SrMgSi2P4 [I-4]
functional: r2SCAN
shear modulus: 28.4 GPa
Young's modulus of elasticity: 73.7 GPa
Poisson ratio (ν): 0.30
calculated density: 2.80 g/cc
hydrostatic bulk modulus: 50.7 GPa
universal anisotropy: 1.5

Ba₃Co(CN)₃ [P6₃/m, #176]
functional: r2SCAN
shear modulus: 25.2 GPa
Young's modulus of elasticity: 65.6 GPa
Poisson ratio (ν): 0.30
calculated density: 4.43 g/cc
hydrostatic bulk modulus: 55.6 GPa
universal anisotropy: 1.0

Mg5Ni4Cu [P4/mmm]
functional: r2SCAN
shear modulus: 45.6 GPa
Young's modulus of elasticity: 117 GPa
Poisson ratio (ν): 0.29
calculated density: 4.98 g/cc
hydrostatic bulk modulus: 91.5 GPa
universal anisotropy: 2.5

Ho2Si4CN6 [P21/c]
functional: r2SCAN
shear modulus: 110 GPa
Young's modulus of elasticity: 275 GPa
Poisson ratio (ν): 0.25
calculated density: 5.94 g/cc
hydrostatic bulk modulus: 177 GPa
universal anisotropy: 0.26
experimental value: bulk modulus = 162 GPa (nitridocarbidosilicate, powder, high-pressure experiment)

yttrium zirconium oxide Y₃ZrO [Pm3̄m, #221]
functional: r2SCAN
shear modulus: 40.1 GPa
Young's modulus of elasticity: 101 GPa
Poisson ratio (ν): 0.26
calculated density: 5.32 g/cc
hydrostatic bulk modulus: 71.2 GPa
universal anisotropy: 1.3

ordered BaTe₀.₅S₀.₅ [Pmmn, #59]
functional: r2SCAN+rVV10
shear modulus: 21.9 GPa
Young's modulus of elasticity: 55.1 GPa
Poisson ratio (ν): 0.26
calculated density: 4.77 g/cc
hydrostatic bulk modulus: 38.1 GPa
universal anisotropy: 1.2

intermetallic Ba₂Pt₃Zn [Pmm2, #25]
functional: r2SCAN
shear modulus: 24.9 GPa
Young's modulus of elasticity: 66.7 GPa
Poisson ratio (ν): 0.34
calculated density: 9.83 g/cc
hydrostatic bulk modulus: 64.8 GPa
universal anisotropy: 0.39

ZnC₈O₄F₄·4H₂O [P1̄, #2]
functional: r2SCAN+rVV10
shear modulus: 15.3 GPa
Young's modulus of elasticity: 39.2 GPa
Poisson ratio (ν): 0.28
calculated density: 2.31 g/cc
hydrostatic bulk modulus: 23.0 GPa
universal anisotropy: 3.2